formula	space group	case	method	remark	net magnetic moment [μB/atom]	measured
CdMnSe$_2$	Cm, No. 8	biaxially strained by -0.8% in the (001) plane	PBE0	-	0.00	-
MgMnGe	P4/nmm	-	WC	-	0.66	-
gadolinium orthotantalate	I4$_1$/a, No. 88	-	HSE06 hybrid DFT	-	1.17	GdTaO4 (C2/c): saturation moment per atom = 1.147 μB (powder, saturating magnetisation at 2 K and 9 T)
Co$_4$Rh$_5$Zn	P4/mmm, No. 123	uniaxially strained by +1% along [100]	DFT (PBEsol)	-	0.77	-
Fe$_2$IrZn	Cmmm, No. 65	magnetic ordering: UUD	rMS-RPBEl	-	0.46	-
Nb2FeIr2CoAl2	P-4m2	-	HSE06 hybrid DFT	-	0.62	-
VMn2Ge	P4/mmm	-	OFR2	-	0.25	-
Mn$_2$O$_9$Tl$_{14}$	P3, No. 143	-	r2SCAN meta-GGA	-	0.00	-
Ni$_2$PdPt$_2$Ru	P4/mmm, No. 123	biaxially strained by -1% in the (001) plane	HSEsol	-	0.53	-
CCdCr$_2$	Cm, No. 8	magnetic ordering: UUD	HISS	doubtful	0.33	-
AlGaGe$_2$Mn$_2$	Imma, No. 74	ferromagnetic (110) planes stacked antiferromagnetically	HSE06 hybrid DFT	-	0.00	-
MnPdPtO6	P-31m	-	rev-vdW-DF2	not the ground state	0.33	-
Au$_2$U	Cmmm, No. 65	biaxially strained by +1% in the (001) plane	DFT-LDA	-	0.00	-
Mn$_3$Ni$_4$Pd	Pmm2, No. 25	-	HSE06 hybrid DFT	not the ground state	1.85	-
FePd$_2$Zn	I4/mmm, No. 139	parallel spins	r2SCAN meta-GGA	-	0.94	-
CrPd$_2$Te$_4$	C2/m, No. 12	parallel spins	DFT (PBEsol)	doubtful	0.35	-
barium chromate(V)	R$\bar{3}$m, No. 166	biaxially strained by +2.25% in the (10$\bar{1}$0) plane	r2SCAN meta-GGA	-	0.15	-
CrMn$_8$	I4/mmm, No. 139	-	DFT-LDA	-	0.28	-
Fe$_2$MnNi$_7$Pd$_2$	Pmm2, No. 25	biaxially strained by +1.5% in the (001) plane	vdW-DF	-	1.20	-
BaMn$_4$P$_4$Y	P4/mmm, No. 123	-	rMS-RPBEl	-	0.73	-
Co$_3$FeMnNi$_3$	Cccm, No. 66	-	r2SCAN meta-GGA	-	1.70	-
C15 Co$_2$Ta	-	-	BLYP	-	0.23	-
Al$_2$Fe$_3$Mn	Cmmm, No. 65	at a pressure of 6 GPa	DFT (PBEsol)	-	0.26	-
CFe$_2$NiZn	P4/mmm, No. 123	magnetic moments in a 120° spiral	DFT (PBEsol)	-	0.00	-